Computed values

We ran r2SCAN+rVV10 on trigonal Lu2PI2 (space group P-3m1, No. 164) and found that its net moment is 0.00 μB/atom.
When zinc-blende sodium chloride is calculated with r2SCAN+rVV10, the net moment is 0.00 μB/atom.
We ran DFT-r2SCAN on tetragonal chromium(II) sulfide (space group P42/mmc, No. 131) and found that its net moment is 0.00 μB/atom.
We ran r2SCAN+rVV10 on monoclinic ordered Hf0.5Ti0.5O2 (space group P2/c, No. 13) and found that its net moment is 0.00 μB/atom.
We ran HSE06+D3 on triclinic Zr3Po3Cl14 (space group P1, No. 1) and found that its net moment is 0.00 μB/atom.
We ran DFT-r2SCAN on trigonal ordered SrPd9Sb1.5P3.5 (space group P3m1, No. 156) and found that its net moment is 0.00 μB/atom.
We ran DFT-r2SCAN on Li5Sr (space group P6/mmm) and found that its net moment is 0.00 μB/atom.
We ran DFT-r2SCAN on cubic Pb2YSbO6 (space group Fm-3m, No. 225) and found that its net moment is 0.00 μB/atom.
When La2CoMnO6 (space group C2/m) is calculated with DFT-r2SCAN, the net moment is 0.60 μB/atom. As measured, La2CoMnO6 (P21/c) has a saturation moment per atom of 0.568 μB (powder, 5 K, vibrating-sample magnetometry at 5 T).
When orthorhombic CaRhIr (space group Imma, No. 74) is calculated with r2SCAN+rVV10, the net moment is 0.00 μB/atom.
We ran PBE+D3 on monoclinic antimony(III) oxyfluoride (space group P21/c, No. 14) and found that its net moment is 0.00 μB/atom.
We ran r2SCAN+rVV10 on cubic K2NaCoF6 (space group Fm-3m, No. 225) and found that its net moment is 0.00 μB/atom.